- NbAlO$_4$ [P2$_1$2$_1$2]: evGW@r2SCAN calculated maximum gap around the Fermi energy 4.574 eV, calculated HOMO-LUMO energy gap ΔE$_{HL}$ 4.574 eV
- gamma-GaSe, Mo incorporated on the Se sublattice (MoSe) (site 2 of 2), site fraction 1/14: hybrid DFT (HSE06) (remark: doubtful: the moment doesn't fit the electron count, so bands are partly filled on this k-mesh) calculated maximum gap around the Fermi energy 1.266 eV, calculated HOMO-LUMO energy gap ΔE$_{HL}$ 0.000 eV, net spin magnetisation per cell 3 μB, largest local magnetic moment (spin contribution) 2.389 μB [experiment: undoped GaSe (R3m): band gap 2.0 eV]
- Cu$_2$BaGeS$_4$ [P3$_1$21], O incorporated on the S sublattice (OS) (site 1 of 2), site fraction 1/36: HSE12 calculated maximum gap around the Fermi energy 2.837 eV, calculated HOMO-LUMO energy gap ΔE$_{HL}$ 2.837 eV [experiment: undoped Cu2BaGeS4 (P3121): band gap 2.49 eV (UV-vis diffuse reflectance)]
- wolframite TaInO$_4$ [P2/c], Pd incorporated on the Ta sublattice (PdTa), site fraction 1/4: hybrid DFT (HSE06) calculated maximum gap around the Fermi energy 1.863 eV, calculated HOMO-LUMO energy gap ΔE$_{HL}$ 0.830 eV, net spin magnetisation per cell 1 μB, largest local magnetic moment (spin contribution) 0.336 μB
- HfBi$_2$SrO$_6$ [R3]: hybrid DFT (HSE06) calculated maximum gap around the Fermi energy 4.273 eV, calculated HOMO-LUMO energy gap ΔE$_{HL}$ 4.273 eV
- Ga$_4$Se$_3$S [P$\bar{6}$m2], Cd incorporated on the Ga sublattice (CdGa) (site 2 of 4), 3.12% Cd substitution: DFT-LDA calculated maximum gap around the Fermi energy 0.725 eV, calculated HOMO-LUMO energy gap ΔE$_{HL}$ 0.000 eV
- AuCs$_2$Sb [Cmcm], neutral vacant Sb site (VSb), 32-atom simulation cell: DFT (PBEsol) (remark: doubtful: the moment doesn't fit the electron count, so bands are partly filled on this k-mesh) calculated maximum gap around the Fermi energy 0.791 eV, calculated HOMO-LUMO energy gap ΔE$_{HL}$ 0.000 eV
- BaSi2TeO8 [C2/m], Al substituting for Si, 1 in 6: hybrid DFT (HSE06) calculated maximum gap around the Fermi energy 2.574 eV, calculated HOMO-LUMO energy gap ΔE$_{HL}$ 2.574 eV, net spin magnetisation per cell 1 μB, largest local magnetic moment (spin contribution) 0.783 μB